First-principles data

| crystal | space group | system | method | remark | result | measured |
|---|---|---|---|---|---|---|
| LaPdMnGe2 | I-4m2 | at 10 GPa | MACE-MPA-0 (machine-learned potential) | - | volume 17.9 A^3/atom | - |
| Zr4P2Se3S | Pm | - | rVV10 | - | average DOS within approximately ±0.4 eV of the Fermi level 0.340 states/eV per atom; VRH shear modulus G 29.91 GPa; modulus of elasticity (Hill average) 75.10 GPa; highest Gamma-point phonon wavenumber of the calculated cell 358.7 cm-1; ΔH_mix relative to Zr2PS2 (R-3m) and Zr2PSe2 (R-3m) 0.948 meV atom⁻¹; isotropic Poisson ratio (VRH) 0.255 | - |
| Ti3Te2Se | R32, rhombohedral | - | PBEsol | - | E_f -0.85 eV atom⁻¹ | - |
| LaSc3S4 | Pm-3m, cubic | +1.5% biaxial strain in the (001) plane, other dimensions held | MS2 | - | average DOS within approximately ±0.2 eV of the Fermi level 0.593 states/eV per atom | - |
| BaLuPd2Ga2 | P-3m1, trigonal | - | PBEsol | - | bulk resistivity at room temperature 33.5 μΩ·cm | - |
| YNbO4 (yttrium niobate) | P2/c, monoclinic | - | PET-OMAD-S (machine-learned potential) | - | volume 12.0 A^3/atom | YNbO4 (C2/c): volume 12.22 Å³/atom (diffraction) |
| BaSrPd2Ga2 | P-3m1, trigonal | - | SCAN+rVV10 | - | volume 25.3 A^3/atom | - |
| SrCa3Zn2 | P4mm, tetragonal | - | PBEsol | - | E_f -0.14 eV atom⁻¹ | - |
| YRhIn2 | Cmcm, orthorhombic | +0.8% biaxial strain in the (100) plane | v2-sregTM | - | average DOS within approximately ±0.2 eV of the Fermi level 0.571 states/eV per atom | - |
| Fr2Li3Br5 | C2/m, monoclinic | - | r2SCAN | - | volume 32.6 A^3/atom | - |
| Bi2O2S (bismuth oxysulfide) | P-3m1, trigonal | - | LAK | - | E_f -1.07 eV atom⁻¹ | - |
| Li2CuVS3Se | Cm, monoclinic | - | PBEsol | - | polycrystalline transverse sound velocity 1.765 km s⁻¹; Debye temperature from elastic constants 204.7 K | - |
| Cd5SSe2Te2 | R3m | - | r2SCAN | - | average DOS within approximately ±0.2 eV of the Fermi level 0.161 states/eV per atom | - |
| WF5 (tungsten pentafluoride) | C2/c, monoclinic | - | optB88-vdW | - | computed band gap 0.00 eV | - |
| RuNi2Al3 | P-3m1, trigonal | - | LDA | - | volume 12.0 A^3/atom | - |
| Mg2ZnCdSe4 | Cm, monoclinic | +2% biaxial strain in the (010) plane | LDA | - | volume 25.8 A^3/atom | - |
| InAl4As4Sb | R3m, rhombohedral | - | r2SCAN | - | electron effective mass m* 0.11 m_e | - |
| BaCaAsF | P4/nmm | - | HSE06 | - | E_f -2.27 eV atom⁻¹ | - |
| MgY3C | Pm-3m, cubic | +1% uniaxial strain along [110] | r2SCAN | - | ρ_calc 4.022 g cm⁻³; mean nearest-neighbour distance 2.703 angstrom; minimum first-shell coordination distance d_min of Y 2.485 angstrom; first-shell Y bond distance (max.) 2.509 angstrom; average lateral strain -0.251 % | - |
| SrH2 (strontium hydride) | Fm-3m, cubic | - | PBEsol | - | VRH shear modulus G 25.60 GPa; modulus of elasticity (Hill average) 62.77 GPa; elastic tensor component C11 72.22 GPa; elastic tensor component C12 21.10 GPa; elastic tensor component C44 25.63 GPa; highest Gamma-point phonon wavenumber of the calculated cell 1002 cm-1 | - |
| WMoGeSi3 | P4/mmm, tetragonal | - | vdW-DF-cx | - | E_f -0.36 eV atom⁻¹ | - |
| Cu2NiIn | P4/mmm | - | HSE06 | - | volume 13.7 A^3/atom | - |
| Cd2Sn3O8 | C2/m, monoclinic | at 1.5 GPa | HSE06 | - | volume 13.5 A^3/atom | - |
| V2In | I4/mmm | -2% biaxial strain in the (001) plane | HSE06 | without LO-TO splitting | highest Γ-point phonon frequency 335 cm-1 | - |
| ZrCdIn2 | P4/mmm, tetragonal | - | HSE06 | - | computed band gap 0.00 eV | - |
| ScCu2In3 | P6/mmm, hexagonal | - | HSE06 | - | E_f -0.04 eV atom⁻¹ | - |
| InGa2BAs4 | Pmm2, orthorhombic | - | AM05 | doubtful: the gap is so narrow that the bands may be crossed or inverted | computed direct gap E_g,dir 0.090 eV | - |
| WAl | P4/nmm, tetragonal | - | LAK | - | volume 15.7 A^3/atom | - |
| CaTi2Ir2 | I4/mmm | at 2.5 GPa | SevenNet-l3i5 (machine-learned potential) | - | volume 19.4 A^3/atom | - |
| Sr2Ca2Bi2S | I4/mmm, tetragonal | - | AM05 | - | Debye temperature from elastic constants 225.6 K | - |
| BaSr5SSe3Te2 | Cm, monoclinic | -2.4% uniaxial strain along [100] | HSE06 | - | computed direct gap E_g,dir 2.727 eV; strain-induced change in total energy 4.912 meV atom⁻¹; uniaxial stress (tension positive) -2.019 GPa | - |
| Zr3NiO | Cmcm, orthorhombic | +1.5% biaxial strain in the (010) plane | r²SCAN+rVV10 | - | computed band gap 0.00 eV | - |